When TiFeGa5 (P4/mmm, no. 123) is calculated with DFT-r2SCAN, the maximum sphere-projected spin moment is 1.79 μ_B.

When MnPdCuAu (I-4m2) is calculated with DFT-r2SCAN, the maximum sphere-projected spin moment is 4.15 μ_B.

When Mg3MnTe4 (Pmn2_1, no. 31) is calculated with r²SCAN+rVV10, the maximum sphere-projected spin moment is 4.41 μ_B and the energy difference E_non-AM − E_AM between the most stable non-altermagnetic and altermagnetic orders is -1.1 meV per magnetic atom.

When Sc2Zr2Co2In5 (P2/m) is calculated with DFT-r2SCAN, the maximum sphere-projected spin moment is 1.07 μ_B.

We ran DFT-r2SCAN on PdPtTeO6 (P-31c, no. 163) and found that its maximum sphere-projected spin moment is 1.29 μ_B, its average spin splitting in the highest 1 eV of occupied states is 0.021 eV, its average spin splitting within 1 eV above the conduction band minimum is 0.022 eV and its energy difference E_non-AM − E_AM between the most stable non-altermagnetic and altermagnetic orders is 16 meV per magnetic atom.

We ran DFT-r2SCAN on Ti3Co2Pd (P4/mmm, no. 123) and found that its maximum sphere-projected spin moment is 1.39 μ_B.

We ran r²SCAN+rVV10 on RaGdAgSe3 (Cmcm) and found that its maximum sphere-projected spin moment is 6.99 μ_B and its energy difference E_non-AM − E_AM between the most stable non-altermagnetic and altermagnetic orders is -0.5 meV per magnetic atom.

We ran r²SCAN+U on NiV2O6 (C2/m) and found that its maximum sphere-projected spin moment is 1.69 μ_B.

We ran r²SCAN+U+rVV10 on CsCrBr3 (caesium chromium tribromide) (C2/c, no. 15) and found that its maximum sphere-projected spin moment is 3.55 μ_B, its average spin splitting in the highest 1 eV of occupied states is 0.062 eV, its average spin splitting within 1 eV above the conduction band minimum is 0.096 eV and its energy difference E_non-AM − E_AM between the most stable non-altermagnetic and altermagnetic orders is -0.2 meV per magnetic atom.

When CoNi5Ga6 (Immm, no. 71) is calculated with DFT-r2SCAN, the maximum sphere-projected spin moment is 1.27 μ_B.

We ran r²SCAN+U on NaFe3(SO4)2(OH)6 (C2, no. 5) and found that its maximum sphere-projected spin moment is 4.04 μ_B.

We ran DFT-r2SCAN on CoRh4Pt5 (Pmmm, no. 47) and found that its maximum sphere-projected spin moment is 2.28 μ_B.

We ran r²SCAN+U on CrVAsO6 (P4_2nm, no. 102) and found that its maximum sphere-projected spin moment is 2.35 μ_B, its average spin splitting in the highest 1 eV of occupied states is 0.030 eV, its average spin splitting within 1 eV above the conduction band minimum is 0.027 eV and its energy difference E_non-AM − E_AM between the most stable non-altermagnetic and altermagnetic orders is 7.7 meV per magnetic atom.

When CuNiF4 (P2_1/c, no. 14) is calculated with r²SCAN+U, the maximum sphere-projected spin moment is 1.74 μ_B, the average spin splitting in the highest 1 eV of occupied states is 0.037 eV, the average spin splitting within 1 eV above the conduction band minimum is 0.013 eV and the energy difference E_non-AM − E_AM between the most stable non-altermagnetic and altermagnetic orders is 2.2 meV per magnetic atom.

We ran r²SCAN+rVV10 on LaCmO2Br2 (P4mm, no. 99) and found that its maximum sphere-projected spin moment is 6.38 μ_B.

When Pd2AuF6 (C2/m) is calculated with r²SCAN+rVV10, the maximum sphere-projected spin moment is 0.51 μ_B.

When Zr4Co3Cu (Pmm2, no. 25) is calculated with DFT-r2SCAN, the maximum sphere-projected spin moment is 1.04 μ_B.

When Rb3Sc2NpS6 (C2/m, no. 12) is calculated with r²SCAN+rVV10, the maximum sphere-projected spin moment is 3.60 μ_B.

When MgFeRh2C (P4/mmm) is calculated with DFT-r2SCAN, the maximum sphere-projected spin moment is 2.43 μ_B.

We ran r²SCAN+rVV10 on Cs3LaCe2Te6 (C2/m, no. 12) and found that its maximum sphere-projected spin moment is 1.05 μ_B.

We ran DFT-r2SCAN on Ni2Cu (I4/mmm, no. 139) and found that its maximum sphere-projected spin moment is 0.72 μ_B.

When UPtAl (P-62m) is calculated with DFT-r2SCAN, the maximum sphere-projected spin moment is 2.16 μ_B. Experiment gives it an ordered moment of 1.18 μB (for U, 2 K, polarised neutron diffraction in 9.6 T).

We ran DFT-r2SCAN on FeNiGe4 (I4/mcm) and found that its maximum sphere-projected spin moment is 1.93 μ_B.

We ran DFT-r2SCAN on Y4MgZn (P4/mmm, no. 123) and found that its maximum sphere-projected spin moment is 0.30 μ_B.

We ran r²SCAN+U+rVV10 on Mn2F7 (C2/c, no. 15) and found that its maximum sphere-projected spin moment is 2.83 μ_B and its energy difference E_non-AM − E_AM between the most stable non-altermagnetic and altermagnetic orders is -68 meV per magnetic atom.

We ran r²SCAN+rVV10 on VTe2 (vanadium(IV) telluride) (R3m, no. 160) and found that its maximum sphere-projected spin moment is 1.23 μ_B.

We ran r²SCAN+U+rVV10 on Mn(OH)Cl (Pnma, no. 62) and found that its maximum sphere-projected spin moment is 4.20 μ_B and its energy difference E_non-AM − E_AM between the most stable non-altermagnetic and altermagnetic orders is -2.2 meV per magnetic atom.

We ran DFT-r2SCAN on Ti3Pt2Zn2 (Cmmm) and found that its maximum sphere-projected spin moment is 0.72 μ_B.

When Co2Ni4Ga2C (P4/mmm, no. 123) is calculated with DFT-r2SCAN, the maximum sphere-projected spin moment is 0.57 μ_B.

We ran DFT-r2SCAN on Cr2Sb3 (C2/m, no. 12) and found that its maximum sphere-projected spin moment is 3.31 μ_B.

When Cr2(PO4)Br (P21/c) is calculated with r²SCAN+U, the maximum sphere-projected spin moment is 3.13 μ_B and the energy difference E_non-AM − E_AM between the most stable non-altermagnetic and altermagnetic orders is -8.3 meV per magnetic atom.

When TlPd2F5 (Imma) is calculated with DFT-r2SCAN, the maximum sphere-projected spin moment is 1.35 μ_B, the average spin splitting in the highest 1 eV of occupied states is 0.047 eV, the average spin splitting within 1 eV above the conduction band minimum is 0.085 eV and the energy difference E_non-AM − E_AM between the most stable non-altermagnetic and altermagnetic orders is 1.3 meV per magnetic atom.